Calculated properties

[HSE06 hybrid DFT] Nb2VRh in P4/mmm, +4.5% (001) biaxial strain, out-of-plane dimension fixed (remark: without LO-TO splitting): top optical phonon = 262 cm⁻¹
[DFT (PBEsol)] ordered FrTlI1.5Br0.5 in Pm, -1% uniaxial deformation along [001]: volume = 47.1 Å³ per atom
[DFT (PBEsol)] Ba3O2Te in P-3m1: bulk modulus = 55 GPa
[r2SCAN meta-GGA] BaCuAlSi2 in I-4m2 (remark: without LO-TO splitting): top optical phonon = 342 cm⁻¹
[r2SCAN meta-GGA] CsInBr2 in R-3m: volume = 42.4 Å³ per atom
[OFR2] L12 AuAg3 in Pm-3m: volume = 16.8 Å³ per atom
[r2SCAN meta-GGA] Ag5Sn in P2/m (remark: doubtful: the k-mesh, or the interpolation on it, may be too coarse): lattice constant a = 4.240 Å, lattice constant b = 4.271 Å, lattice constant c = 6.413 Å, mean distance to the nearest neighbour = 2.902 Å
[HSE06+BSE] BaMgB2O5 in C2, under biaxial strain of -0.5% in the (100) plane: binding energy of the lowest direct exciton = 0.898 eV, energy of the lowest bright exciton = 5.529 eV, refractive index at 589 nm with excitons = 1.748
[DFT (PBEsol)] NaCaLaF6 in P3, under biaxial strain of -3% in the (0001) plane: volume = 12.7 Å³ per atom
[AM05] ZnHfN2 in P3m1: calculated smallest direct gap = 2.600 eV
[DFT (PBEsol)] NbC in P-6m2: volume = 11.3 Å³ per atom [experimental value: NbC (Fm-3m): volume = 11.16 Å³/atom (diffraction)]
[GFN1-xTB (tight binding)] ordered Ge0.125Si0.875 in Cm: volume = 22.3 Å³ per atom
[PET-OMat-S (machine-learned potential)] HfNiGe in P63mc: shear modulus (Hill average) = 84.39 GPa, Young's modulus (Hill average) = 210.9 GPa, elastic constant C11 = 262.7 GPa, elastic constant C12 = 108.0 GPa, elastic constant C13 = 84.48 GPa, elastic constant C33 = 201.7 GPa
[HSE06 hybrid DFT] CoNi5 in P-62m, on the lattice of CoPd5 (remark: doubtful: the run may have ended in a false, metastable or unconverged electronic or spin state): net moment = 1.19 μB per atom
[DFT (PBEsol)] ordered Ba0.5Sr0.5Zn2O3 in C2/m: shear modulus (Hill average) = 55.59 GPa, Young's modulus (Hill average) = 145.6 GPa, highest zone-centre vibration of the computed cell = 570.4 cm⁻¹, energy of mixing from SrZn2O3 and BaZn2O3 in the Immm structure = 8.261 meV/atom, Poisson's ratio (Hill average) = 0.310, longitudinal speed of sound in a polycrystal = 5.632 km/s
[OFR2] ordered Mg0.5Zn0.5S in P-4m2, under biaxial strain of +2% in the (001) plane: calculated band gap = 2.64 eV
[HSE06 hybrid DFT] HfSn3O8 in P2: calculated band gap = 4.10 eV
[HSE06 hybrid DFT] Ti2Li in I4/mmm: density of states within about 0.2 eV of the Fermi level = 0.389 states/eV per atom, mean Fermi velocity = 4.237 10⁵ m/s
[r2SCAN+rVV10] PbGeSi3 in R3m: volume = 23.9 Å³ per atom
[HSEsol] AuCuZn in P3m1: calculated band gap = 0.00 eV
[r2SCAN meta-GGA] Ba2Ag5BiSe6 in C2/m: mean electron mass = 0.47 electron masses
[MS2] MoHfFeAl in P4mm: net moment = 0.36 μB per atom
[vdW-DF-cx] ordered Ta0.5Nb1.5Au in Amm2, constrained to the TaMo3Au2 lattice: density of states within about 0.2 eV of the Fermi level = 0.560 states/eV per atom
[AM05] Sc3N2 in R-3m: density of states within about 0.2 eV of the Fermi level = 0.601 states/eV per atom
[r2SCAN meta-GGA] SrMgZn2Ge2 in C2/m: volume = 20.8 Å³ per atom
[r2SCAN meta-GGA] SrNiRuGe2 in I-4m2, under biaxial strain of +3% in the (001) plane: lowest optical phonon at the zone centre (negative if imaginary) = 124.2 cm⁻¹
[HSE06 hybrid DFT] gamma-CuBr in F-43m: volume = 23.5 Å³ per atom [experimental value: volume = 23.03 Å³/atom (diffraction)]
[DFT-LDA] Sn3S2Te4 in P3m1: density of states within about 0.2 eV of the Fermi level = 0.637 states/eV per atom
[CHGNet 0.3.0 (machine-learned potential)] TiMoGe2Si2 in Amm2, +2% uniaxial strain along [001]: volume = 15.0 Å³ per atom
[PET-MAD-S 1.6 (machine-learned potential)] NaClF6 in R-3: bulk modulus = 23 GPa
[BEEF-vdW] SbPSe in Immm: density of states within about 0.2 eV of the Fermi level = 0.644 states/eV per atom
[HSEsol+SOC] Hf2ZrTi3N6 in C2/m, at 12 GPa: calculated band gap = 0.00 eV